- Ti₂Ag [#139]: DFT-r2SCAN enthalpy of formation -0.06 eV per atom; vs lab value: formation enthalpy -6.901 kJ/mol (powder, direct synthesis calorimetry)
- Ba₂CoCuO₆ [#164], uniaxial ε_[0001] = -4.5%, ε_⊥ = 0: DFT-PBEsol mean nearest-neighbour distance 2.053 Å, smallest first-neighbour distance of cobalt 1.858 Å, longest Co–neighbour distance in the first coordination sphere 1.858 Å